Calculated properties

| Crystal | Space group | Case | Method | Remark | Result | measured |
|---|---|---|---|---|---|---|
| barium zirconate (BaZrO₃) | P4/mmm, no. 123 | ε_biaxial = +1.5%, strain plane (001) | HSE06 | - | computed largest Eg near the Fermi energy 4.485 eV; computed energy of the lowest unoccupied state relative to the highest occupied state 4.485 eV | unstrained BaZrO3 (Pm-3m): band gap 5.02 eV (powder, diffuse reflectance) |
| TaNbW₂O₈(010) slab | Cmm2, no. 35 | 7.0-Å-thick slab | r2SCAN | - | work function Φ 5.01 eV | - |
| CoPtGeSi(001) slab | P2₁, no. 4 | 16.5-Å-thick slab | PBE | doubtful: it includes the strain energy of another functional's geometry | surface energy per unit area 0.99 J m-2 | - |
| PtCu₃(100) slab | P2/m, no. 10 | 4.2-Å-thick slab | LDA | - | mean NN distance 2.428 Å; geometric slab thickness excluding atomic radii 3.181 Å; shortest interatomic distance 2.403 Å | - |
| YTaC₂ | R3̄m, no. 166 | - | r2SCAN | - | formation enthalpy -0.70 eV/atom | - |
| BaCaTi₂O₆ | P4/mmm, no. 123 | - | PBEsol0 | - | computed band gap Eg 3.96 eV | - |
| H₄CdZnO₄ | P2/m, no. 10 | - | rev-vdW-DF2 | - | formation enthalpy -1.15 eV/atom | - |
| molybdenum sulfide selenide (MoSeS) | P3̄m1, no. 164 | substitutional tellurium on the selenium site (site 2 of 2), 1 out of 12 | PBE0@PBE | - | computed largest Eg near the Fermi energy 1.656 eV; computed energy of the lowest unoccupied state relative to the highest occupied state 1.656 eV | MoSeS (Janus 1H monolayer, P3m1): optical gap 1.75 eV (monolayer, 77 K, photoluminescence) |
| TiCrSe₂(112̄0) slab | P3̄m1, no. 164 | 5.4-Å-thick slab | LDA | - | total magnetic moment per atom 1.03 μB per atom | - |
| NbMo(100) slab | Cmmm, no. 65 | 12.9-Å-thick slab | PBEsol | doubtful | density of states within about 0.2 eV of the Fermi energy 1.004 states/eV per atom | - |
| Ta₂AgAl₅ | P4/mmm, no. 123 | substitutional lead on the silver site, 1 out of 4 | r2SCAN | - | substitution energy -0.37 eV | - |
| SnSi₄C₃Ge₂ | P3m1, no. 156 | - | PBEsol | - | density of states within about 0.4 eV of the Fermi energy 0.168 states/eV per atom | - |
| Na₈IrPtO₈ | P4/m, no. 83 | - | SevenNet-0 (machine-learned potential) | - | formation enthalpy -1.24 eV/atom | - |
| ordered SnS₁.₅Se₀.₅ | R3̄m, no. 166 | - | PET-OMAD-S+D3(BJ) (machine-learned potential) | - | elastic stiffness c44 27.48 GPa; polycrystalline Poisson's ratio ν (Hill average) 0.227; longitudinal acoustic velocity (polycrystalline average) 4.108 km/s; transverse wave speed cT in a polycrystalline solid 2.441 km/s; elastic Debye temperature θD 285.2 K | - |
| ZnCdGa₄O₈ | F4̄3m, no. 216 | - | TPSS | - | CBM effective mass 0.22 m₀ | - |
| In₃PAsSb | C2, no. 5 | - | PBEsol | - | mean atomic volume 29.3 Å³/atom | - |
| HfSiC₂ | R3m, no. 160 | neutral hydrogen interstitial defect, 28-site supercell, all Δμ = 0 relative to the elemental phases | r2SCAN | - | energy of formation 1.00 eV | - |
| OsO3 | Pm-3m | Cl substituting for O, 1 in 24 | PBEsol | doubtful: it includes the strain energy of another functional's geometry | substitution energy 1.87 eV | - |
| CsRbPtI6 | F-43m | - | PBEsol | doubtful: the gap is so narrow that the bands may be inverted | CBM effective mass 0.30 m₀ | - |
| ordered Zr₀.₅Ti₀.₅Si | Pmc2₁, no. 26 | - | SevenNet-l3i5 (machine-learned potential) | - | mean atomic volume 16.6 Å³/atom | - |
| AlInO3 | P63/mmc | (10-10) surface, 5.6 Å film | PBE | - | computed band gap Eg 1.57 eV | - |
| PbBi₂Se₄ | R3̄m, no. 166 | two-dimensional crystal, 1 monolayer | rev-vdW-DF2 | - | ionization potential (IP) 6.15 eV | - |
| beta-gallium selenide | P6₃/mmc, no. 194 | ε_biaxial = -0.8%, strain plane (0001) | PBE+D3(BJ) | - | cell length a 3.737 Å; unit-cell parameter c 16.16 Å | unstrained GaSe (β, P63/mmc): a = 3.75 Å |
| Nb₂CTe(100) slab | Imm2, no. 44 | 4.8-Å-thick slab | PET-OMAD-S (machine-learned potential) | - | surface energy per unit area 1.22 J m-2 | - |
| KNa₄CuSb₂ | R3̄m, no. 166 | - | SevenNet-0 (machine-learned potential) | - | elastic stiffness c11 34.12 GPa; elastic stiffness c12 17.96 GPa; elastic stiffness c13 9.89 GPa; elastic stiffness c33 20.89 GPa; elastic stiffness c44 -1.51 GPa; largest normal-mode wavenumber at the simulation cell's Brillouin-zone center 246.7 cm^-1 | - |
| NbWS₂Se₂ | Cm, no. 8 | two-dimensional crystal, 2 ML | PBEsol | - | computed band gap Eg 0.00 eV | - |
| CuTe | Fm-3m | - | PET-MAD-S 1.6 (machine-learned potential) | - | mean atomic volume 20.5 Å³/atom | CuTe (Pmmn): volume 21.37 Å³/atom (diffraction) |
| hcp copper(101̄1) slab | - | 7.9-Å-thick slab | PBEsol+D3(BJ) | doubtful: it includes the strain energy of another functional's geometry | surface energy per unit area 2.56 J m-2 | Cu (fcc, Fm-3m): mean surface energy 1.75 J/m² |
| LiO₄I | I4₁/a, no. 88 | - | MACE-MPA-0+D3(BJ) (machine-learned potential) | doubtful: it relaxed to a cell whose proportions differ from the given one's by over 8% | mean atomic volume 13.2 Å³/atom | LiO4I (P21/c): volume 14.40 Å³/atom (diffraction) |
| Hf3ZrSe8 | C2/m | sheet, 2 layers | PBE0@PBE | - | E_vac − E_CBM 4.39 eV | - |
| α-quartz silica | - | - | non-SCC DFTB (tight binding) | - | mean atomic volume 12.3 Å³/atom | volume 12.56 Å³/atom (diffraction) |
| Sc₂GaAlN₄ | P3m1, no. 156 | - | PBE | - | computed direct band gap 2.883 eV | - |